With r2SCAN+D3(BJ), we obtain for MoVS4 (P2/m) a mean atomic volume of 17 Å^3/atom.

Calculations on the Mg-Al compound Mg2Al (P63/mmc) with PBEsol+D3 yield a mean atomic volume of 19 Å^3/atom.

Calculations on the Ir-In compound IrIn6 (P4/mmm) (-1% equibiaxial strain in (001)) with PBEsol yield a mean atomic volume of 23 Å^3/atom.

Calculations on tungsten titanium carbide (W3TiC4) (Amm2) with HSE06 yield a mean atomic volume of 10 Å^3/atom.

Calculations on Ga3Al2P3Sb2 (R3m) with r2SCAN yield a mean atomic volume of 24 Å^3/atom.

With r2SCAN, we obtain for KTlSi (P-6m2) a mean atomic volume of 32 Å^3/atom.

Calculations on Zn5CdSSe5 (Cm) with PET-OMAD-S (machine-learned potential) yield a mean atomic volume of 23 Å^3/atom.

With rVV10, we obtain for ThLaSe4Cl4 (C2) a mean atomic volume of 30 Å^3/atom.

With r2SCAN, we obtain for the Y-Pd-Cd compound YPd2Cd (P63/mmc) (at p = 9 GPa) a mean atomic volume of 19 Å^3/atom.

Calculations on ZrGaAl (P4/nmm) with PBEsol yield a mean atomic volume of 18 Å^3/atom.

Calculations on zinc telluride (ZnTe) (P3m1) with CHGNet 0.3.0+D3(BJ) (machine-learned potential) yield a mean atomic volume of 28 Å^3/atom. Experimentally, ZnTe (F-43m) has a volume of 28.08 Å³/atom (diffraction).

With HSE06, we obtain for Nb4MoWC2N4 (Cm) a mean atomic volume of 11 Å^3/atom.